Calculated properties

InY$_3$O (Pm$\bar{3}$m) by DFT-LDA -> formation energy -1.69 eV per atom
AgPd$_5$Se (P4/mmm) by r²SCAN -> formation energy -0.15 eV per atom
Mo2PtRh (Pmm2) by DFT-LDA -> formation energy -0.32 eV per atom
Al$_3$CuN$_2$S$_2$ (P$\bar{4}$m2) by MACE-MPA-0 (machine-learned potential) -> formation energy -1.00 eV per atom
CuAg$_7$ (Fmmm) by SCAN+rVV10 (remark: doubtful: it includes the strain energy of another functional's geometry) -> formation energy 0.05 eV per atom
CdSO₄ (#63) by DFT-LDA (remark: doubtful: it includes the strain energy of another functional's geometry) -> formation energy -1.70 eV per atom; vs expt.: CdSO4 (Pmn21): formation enthalpy -933.2 kJ/mol (powder, standard thermochemical table)
BaCd4La (F-43m) by PET-OMat-S (machine-learned potential) -> formation energy -0.28 eV per atom
In$_6$ZrAl (P4/mmm) by HSE (remark: doubtful: it includes the strain energy of another functional's geometry) -> formation energy -0.05 eV per atom
Al$_2$GaIn$_2$P$_5$ (I$\bar{4}$m2) by r²SCAN -> formation energy -0.53 eV per atom
PbC$_2$N$_2$S$_2$ (C2/c) by PET-OMAD-S (machine-learned potential) -> formation energy 0.11 eV per atom; vs expt.: formation enthalpy 115.06 kJ/mol
Zr$_2$BaAs$_2$ (I4/mmm) by GGA-PBEsol -> formation energy -0.96 eV per atom
V$_2$CPb (P6$_3$/mmc) by r²SCAN -> formation energy -0.28 eV per atom
TiMo$_2$Te$_6$ (R$\bar{3}$) by BEEF-vdW -> formation energy -0.26 eV per atom
CuRuRhTa (F$\bar{4}$3m) by WC -> formation energy -0.26 eV per atom
In$_2$MgS$_4$ (P$\bar{4}$2m) by PET-OMat-S (machine-learned potential) -> formation energy -0.81 eV per atom
CoFeTa$_4$ (I422) by HSE -> formation energy 0.14 eV per atom
Bi$_2$Mg$_2$LiK (P4mm) by PET-OMat-S (machine-learned potential) -> formation energy -0.38 eV per atom
PbSn$_2$Zn$_3$Co$_6$ (Immm) by GGA-PBEsol -> formation energy 0.06 eV per atom
InSr$_3$ (P4/mmm) by PET-OMAD-S (machine-learned potential) -> formation energy -0.22 eV per atom
InAu$_3$Sc$_4$ (R$\bar{3}$m) by r²SCAN+SOC -> formation energy -0.82 eV per atom
SnMgLi$_2$Se$_4$ (I$\bar{4}$) by GGA-PBEsol -> formation energy -0.92 eV per atom
In$_3$CuCo (P3m1) by SevenNet-0 (machine-learned potential) -> formation energy 0.03 eV per atom
ZrHf$_2$CN$_2$ (I4mm) by vdW-DF3-opt1 -> formation energy -1.75 eV per atom
Ti$_4$N (Pm$\bar{3}$m) by DFT-LDA (remark: doubtful: it includes the strain energy of another functional's geometry) -> formation energy -1.01 eV per atom